wolframite-type magnesium molybdate in P2/c; r2SCAN with independent particles and HSE06's gap, at long wavelengths; zero-frequency birefringence at the independent-particle level 0.158; index of refraction n(λ → ∞) at the independent-particle level 2.23; vs observed: MgMoO4 (C2/m): refractive index 1.83 (powder, at 589 nm, middle principal value, grain immersion in white light)
Cs₂O₂Sn in P2₁2₁2₁; r2SCAN+rVV10 with independent particles and HSE06's gap, at long wavelengths; zero-frequency birefringence at the independent-particle level 0.044; index of refraction n(λ → ∞) at the independent-particle level 1.98
BBaLiS₃ in P2₁/c; r2SCAN+rVV10 with independent particles and HSE06's gap, at long wavelengths; zero-frequency birefringence at the independent-particle level 0.218; index of refraction n(λ → ∞) at the independent-particle level 2.15
zirconium oxide sulfide (ZrOS) in P2₁3; r2SCAN with independent particles and r2SCAN's gap, at long wavelengths; zero-frequency birefringence at the independent-particle level 0.000; index of refraction n(λ → ∞) at the independent-particle level 2.68
Cd3W4Se8Br6 in P312; r2SCAN+rVV10 with independent particles and HSE06's gap, at long wavelengths; zero-frequency birefringence at the independent-particle level 0.466; index of refraction n(λ → ∞) at the independent-particle level 2.76
germanium(II) sulfide (GeS) in Cmc2₁; r2SCAN+rVV10 with independent particles and HSE06's gap, at long wavelengths; zero-frequency birefringence at the independent-particle level 0.802; index of refraction n(λ → ∞) at the independent-particle level 4.34; vs observed: GeS (Pnma): refractive index 3.267 (at 589 nm)
Al₂Se₄Sr in Cccm; r2SCAN with independent particles and G0W0's gap, at long wavelengths; zero-frequency birefringence at the independent-particle level 0.089; index of refraction n(λ → ∞) at the independent-particle level 2.17
technetium(VII) fluoride (TcF₇) in Aea2; r2SCAN+rVV10 with independent particles and HSE06's gap, at long wavelengths; zero-frequency birefringence at the independent-particle level 0.033; index of refraction n(λ → ∞) at the independent-particle level 1.88
As₂Ba in P2₁/c; r2SCAN+rVV10 with independent particles and HSE06's gap, at long wavelengths; zero-frequency birefringence at the independent-particle level 0.534; index of refraction n(λ → ∞) at the independent-particle level 3.28
F₃InMg in Pm-3m; r2SCAN with independent particles and HSE06's gap, at long wavelengths; zero-frequency birefringence at the independent-particle level 0.000; index of refraction n(λ → ∞) at the independent-particle level 1.88
Cl₅Cs₂S in P4/mmm; r2SCAN+rVV10 with independent particles and HSE06's gap, at long wavelengths; zero-frequency birefringence at the independent-particle level 0.456; index of refraction n(λ → ∞) at the independent-particle level 2.18
GeLi₂S₂Se in Cmc2₁; r2SCAN+rVV10 with independent particles and HSE06's gap, at long wavelengths; zero-frequency birefringence at the independent-particle level 0.073; index of refraction n(λ → ∞) at the independent-particle level 2.20
Na2SnO2 in P212121; r2SCAN+rVV10 with independent particles and HSE06's gap, at long wavelengths; zero-frequency birefringence at the independent-particle level 0.119; index of refraction n(λ → ∞) at the independent-particle level 2.02
H₄La₃N₃Sr₂ in I4/mmm; r2SCAN with independent particles and G0W0's gap, at long wavelengths; zero-frequency birefringence at the independent-particle level 0.096; index of refraction n(λ → ∞) at the independent-particle level 2.60
cubic barium metastannate; r2SCAN with independent particles and G0W0's gap, at long wavelengths; zero-frequency birefringence at the independent-particle level 0.000; index of refraction n(λ → ∞) at the independent-particle level 1.97; vs observed: refractive index 2.07 (single crystal, at 800 nm, melt-grown, ellipsometry)
ordered SnBr₁.₇₅Cl₀.₂₅ in Pm; r2SCAN+rVV10 with independent particles and HSE06's gap, at long wavelengths; zero-frequency birefringence at the independent-particle level 0.116; index of refraction n(λ → ∞) at the independent-particle level 2.36
olivine-type Ca₂Se₄Si; r2SCAN+rVV10 with independent particles and HSE06's gap, at long wavelengths; zero-frequency birefringence at the independent-particle level 0.050; index of refraction n(λ → ∞) at the independent-particle level 2.20
F₃InSn in P2₁/c; r2SCAN with independent particles and HSE06's gap, at long wavelengths; zero-frequency birefringence at the independent-particle level 0.247; index of refraction n(λ → ∞) at the independent-particle level 2.01
Ba₃O₇Ti₂ in I4/mmm; r2SCAN with independent particles and HSE06's gap, at long wavelengths; zero-frequency birefringence at the independent-particle level 0.041; index of refraction n(λ → ∞) at the independent-particle level 2.18
tritin tetraoxide (Sn₃O₄) in Pccn; r2SCAN with independent particles and HSE06's gap, at long wavelengths; zero-frequency birefringence at the independent-particle level 0.067; index of refraction n(λ → ∞) at the independent-particle level 2.17
BiCa₃Sb in R-3; r2SCAN with independent particles and r2SCAN's gap, at long wavelengths; zero-frequency birefringence at the independent-particle level 0.054; index of refraction n(λ → ∞) at the independent-particle level 2.85
β-tin(II) tungstate; r2SCAN with independent particles and HSE06's gap, at long wavelengths; zero-frequency birefringence at the independent-particle level 0.000; index of refraction n(λ → ∞) at the independent-particle level 2.06
Ge₃S₇Se₅Zn₆ in Cm; r2SCAN with independent particles and HSE06's gap, at long wavelengths; zero-frequency birefringence at the independent-particle level 0.042; index of refraction n(λ → ∞) at the independent-particle level 2.43
NbOSb₃Sr₃ in Pnma; r2SCAN+rVV10 with independent particles and HSE06's gap, at long wavelengths; zero-frequency birefringence at the independent-particle level 0.518; index of refraction n(λ → ∞) at the independent-particle level 3.07
Ruddlesden-Popper distrontium titanate; r2SCAN with independent particles and HSE06's gap, at long wavelengths; zero-frequency birefringence at the independent-particle level 0.030; index of refraction n(λ → ∞) at the independent-particle level 2.05
chalcopyrite Sb₂SiZn; r2SCAN with independent particles and r2SCAN's gap, at long wavelengths; zero-frequency birefringence at the independent-particle level 0.040; index of refraction n(λ → ∞) at the independent-particle level 3.81
Ag₂CsHS₂ in P3m1; r2SCAN with independent particles and r2SCAN's gap, at long wavelengths; zero-frequency birefringence at the independent-particle level 0.157; index of refraction n(λ → ∞) at the independent-particle level 2.39
Hg₂Mo₂O₇ in P-1; r2SCAN with independent particles and HSE06's gap, at long wavelengths; zero-frequency birefringence at the independent-particle level 0.219; index of refraction n(λ → ∞) at the independent-particle level 2.30
Ba₃Nb₆O₂₆Si₄ in P-62m; r2SCAN with independent particles and HSE06's gap, at long wavelengths; zero-frequency birefringence at the independent-particle level 0.118; index of refraction n(λ → ∞) at the independent-particle level 2.00
BCaCuO₃ in P2₁/m; r2SCAN+rVV10 with independent particles and HSE06's gap, at long wavelengths; zero-frequency birefringence at the independent-particle level 0.239; index of refraction n(λ → ∞) at the independent-particle level 1.95
Na5MgSnSb in Pmmn; r2SCAN+rVV10 with independent particles and r2SCAN+rVV10's gap, at long wavelengths; zero-frequency birefringence at the independent-particle level 0.544; index of refraction n(λ → ∞) at the independent-particle level 3.43
K2Na2BaP2 in R-3m; r2SCAN+rVV10 with independent particles and HSE06's gap, at long wavelengths; zero-frequency birefringence at the independent-particle level 0.031; index of refraction n(λ → ∞) at the independent-particle level 2.57